orthorhombic Mn₂NbB₄ (Immm)
functional: r2SCAN
cell volume per atom: 9 Å^3/atom

tetragonal AlCd₂AgSe₄ (I4̄2m)
functional: r2SCAN
cell volume per atom: 27 Å^3/atom

pyrochlore lutetium stannate
functional: r2SCAN
cell volume per atom: 12 Å^3/atom

rhombohedral Rh₈Y₃Ca (R3m)
functional: r2SCAN
cell volume per atom: 18 Å^3/atom

monoclinic RhSbAs (P2₁/c)
functional: r²SCAN+rVV10
cell volume per atom: 20 Å^3/atom

orthorhombic calcium pyrotantalate (Cmcm)
functional: r2SCAN
cell volume per atom: 13 Å^3/atom
experiment: Ca2Ta2O7 (Fd-3m): volume = 12.67 Å³/atom (diffraction)

cubic MoWV₂ (Fm3̄m)
functional: r2SCAN
cell volume per atom: 14 Å^3/atom

BaZnOS (Cmcm)
functional: r²SCANh
cell volume per atom: 19 Å^3/atom
experiment: volume = 19.47 Å³/atom (240 K, diffraction)

CoGa2O4 (Fd-3m)
functional: r²SCAN+U
cell volume per atom: 10 Å^3/atom

β-Ga2Se3 (Cc)
functional: HSE06
cell volume per atom: 25 Å^3/atom
experiment: volume = 24.56 Å³/atom (diffraction)

monoclinic FeNiS₄ (P2₁/c)
functional: r2SCAN
cell volume per atom: 14 Å^3/atom

monoclinic KNaO₂H₂ (P2₁/m)
functional: r2SCAN
cell volume per atom: 12 Å^3/atom

monoclinic V₂Mg₂CuO₈ (P2₁/c)
functional: r²SCAN+rVV10
cell volume per atom: 11 Å^3/atom

alpha-hydrogen iodate
functional: r²SCAN+rVV10
cell volume per atom: 12 Å^3/atom
experiment: volume = 12.29 Å³/atom (diffraction)

Zr3TiO8 (Fmm2)
functional: r2SCAN
cell volume per atom: 11 Å^3/atom

orthorhombic ZrCuRbS₃ (Cmcm)
functional: r²SCANh
cell volume per atom: 23 Å^3/atom